Formula & Space group & Method & Volume [Å³ per atom] & experiment \\
\hline
NbMoS₃Se & P3m1 & GFN1-xTB (tight binding) & 17.4 & - \\
FeCuMn₄O₈ & F-43m & MACE-MPA-0 (machine-learned potential) & 11.3 & - \\
α-Zr & P63/mmc & CHGNet 0.3.0 (machine-learned potential) & 23.5 & volume = 23.28 Å³/atom (diffraction) \\
B2 CoFe & Pm-3m & EAM (force field) & 11.4 & volume = 11.66 Å³/atom (diffraction) \\